Calculations on a two-dimensional (2D) nanosheet of ZnGeBr6 (R3) (3-layer slab) with PBEsol+D3 (remark: doubtful) yield an ionization potential (IP) of 6.80 eV.
Calculations on zinc blende SiGe(1 1 0) surface (7.8 Å thick hydrogen-passivated film) with HSE06@PBE yield an ionization potential (IP) of 4.93 eV.
With DFT-LDA, we obtain for a neutral N interstitial in In5AlN6 (P3m1) (36-atom cell) (remark: doubtful: the moment doesn't fit the electron count, so bands are partly filled on this k-mesh) a total magnetic moment per cell of 1.125 μ_B and a maximum local spin moment of 0.485 μ_B.
With GGA-PBE, we obtain for Sc2PCl3 (P4/mmm) a N(E) within ~0.4 eV of EF of 0.296 states/eV per atom.
With DFT-LDA, we obtain for the point defect V_In^× in GaInS2 (P-6m2) (32-atom supercell) (remark: doubtful) a total magnetic moment per cell of 0.448 μ_B and a maximum local spin moment of 0.162 μ_B.
With r²SCAN, we obtain for half-Heusler NiLuSb(1 1 0) surface (6.6 Å thick layer) an E_vac − EF of 3.92 eV.
With GGA-PBEsol, we obtain for Hf3C2N (Immm) an average distance between C and its 6 nearest neighbours of 2.282 Å.
With HSE06@PBE, we obtain for alpha-LiFeO2-type InLiO2(0 0 1) surface (9.5 Å thick layer) a calculated band gap of 2.42 eV. In experiments on bulk InLiO2 (tetragonal, I41/amd), the band gap is 4.0 eV (powder, UV-vis diffuse reflectance).
With GGA-PBE, we obtain for a sheet of BiSbTeSe2 (remark: doubtful) an ionization potential (IP) of 5.64 eV.
With GGA-PBE, we obtain for SnMg2SiN4(1 0 0) surface (I-4) (9.5 Å thick layer) a conduction band minimum below the vacuum level of 5.30 eV.
Calculations on HfPtS4 (P2/m) with r²SCAN+D3(BJ) yield an a-axis length of 5.777 Å, a lattice constant b of 3.590 Å, a lattice parameter c of 5.928 Å, a ρ of 6.782 g/cc, a cell angle beta (conventional cell) of 91.67 deg and an average layer spacing d_avg of 5.774 Å.
Calculations on VTiSi4 (F222) with GGA-PBE yield an a-axis length of 4.694 Å, a lattice constant b of 8.127 Å, a lattice parameter c of 8.457 Å, a ρ of 4.347 g/cc, an avg. NN distance rNN of 2.501 Å and an average distance between Ti and its 10 nearest neighbours of 2.634 Å.